First-principles data

Formula & Symmetry & System & experiment & Functional & Remark & Top optical phonon [cm-1] \\
\hline
Al₃PAs₂ & I4̄m2 & +2.4% uniaxial strain along [001] & - & PBE & without LO-TO splitting & 416 \\
FeCo₂Pt & Pmm2 & - & - & MACE-MPA-0 (machine-learned potential) & without LO-TO splitting & 212 \\
PbHgSeTe & R3m & - & - & PBEsol & without LO-TO splitting & 124 \\
CdZnSSe & P3m1 & +2% biaxial strain in the (0001) plane & - & PBE & without LO-TO splitting & 274 \\
Cs2CuScI6 & Fm-3m & - & - & PBE & without LO-TO splitting & 175 \\
Al₄As₃Sb & R3m & +1% biaxial strain in the (0001) plane & - & PBE & without LO-TO splitting & 362 \\
cubic CsSnBr3 & Pm-3m & +2% uniaxial strain along [110], other dimensions held & - & PBE & without LO-TO splitting & 45 \\
PdNiTe₂Se₂ & P2/m & - & - & PET-OMat-S (machine-learned potential) & without LO-TO splitting & 226 \\
FeCoPdCu & Pmmm & - & - & PET-OMat-S (machine-learned potential) & without LO-TO splitting & 252 \\
SnSb2Te4 & - & sheet & - & PBE & without LO-TO splitting & 162 \\
wurtzite LiF & - & - & LiF (Fm-3m): highest zone-centre phonon = 305.2 cm⁻¹ & PBE & without LO-TO splitting & 525 \\
GeSiC2 & P-6m2 & - & - & PBE+D3(BJ) & without LO-TO splitting & 921 \\
2H-GaAs & - & -2.25% uniaxial strain along [11-20], other dimensions held & GaAs (P63mc): highest zone-centre phonon = 267 cm⁻¹ (nanostructure, Raman scattering at room temperature) & LDA & without LO-TO splitting & 283 \\
cubic perovskite KSnI₃ & - & at 8 GPa & - & r2SCAN & doubtful: the k-mesh, or the interpolation on it, may be too coarse; without LO-TO splitting & 154 \\
4H-SiC & P6₃mc & +1.5% biaxial strain in the (0001) plane, other dimensions held & unstrained SiC (3C (zinc blende), F-43m): highest zone-centre phonon = 797.5 cm⁻¹ (292 K, FTIR reflectance) & PET-OMat-S (machine-learned potential) & without LO-TO splitting & 878 \\
CsLiH₄SO₅ & Cm & +3% biaxial strain in the (001) plane, other dimensions held & - & PBE & without LO-TO splitting & 3295 \\
SnSSe & - & nanosheet, on the lattice of WSSe & - & MACE-MPA-0 (machine-learned potential) & without LO-TO splitting & 247 \\
W₂MoN₃ & Immm & - & - & MACE-MPA-0 (machine-learned potential) & without LO-TO splitting & 587 \\
PdCu3 & Pm-3m & on the lattice of PdAu3 & - & MACE-MPA-0 (machine-learned potential) & without LO-TO splitting & 72 \\
SrPbTi₂O₆ & P4mm & - & - & MACE-MPA-0 (machine-learned potential) & without LO-TO splitting & 719 \\
LaScNiO₄ & I4mm & - & - & MACE-MPA-0 (machine-learned potential) & without LO-TO splitting & 690 \\
Al₂AsSb & P3m1 & +3% uniaxial strain along [1-100] & - & PET-OMat-S (machine-learned potential) & without LO-TO splitting & 340 \\
Co₂IrAl & Immm & - & - & PET-OMat-S (machine-learned potential) & without LO-TO splitting & 370 \\
MnFe₂Ni₃ & P4/mmm & - & - & PET-OMat-S (machine-learned potential) & without LO-TO splitting & 277 \\